## Co2 H1 Pt1 Ti1 [P4/mmm, no. 123]
r²SCAN results
volume per atom: 11 Å3/atom

## Cu1 K1 S1 [Pnma, no. 62]
GGA-PBE results
volume per atom: 32 Å3/atom

## Cd1 Cs2 Cu3 Se4 [P-4m2, no. 115]
r²SCAN results
volume per atom: 26 Å3/atom

## silver metavanadate [I41md, no. 109]
r²SCAN+rVV10 results
volume per atom: 12 Å3/atom
expt.: AgVO3 (C2/c): volume 14.08 Å³/atom (diffraction)

## TlMo3Te3 [P63/m]
r²SCAN results
volume per atom: 27 Å3/atom
expt.: volume 25.20 Å³/atom (diffraction)

## Pt2 Yb5 [C2/c, no. 15]
r²SCAN results
volume per atom: 27 Å3/atom

## double perovskite La2MgZrO6
HSE06 results
volume per atom: 13 Å3/atom

## Cl2 F2 K1 Mn1 [C2/m, no. 12]
r²SCAN results
volume per atom: 21 Å3/atom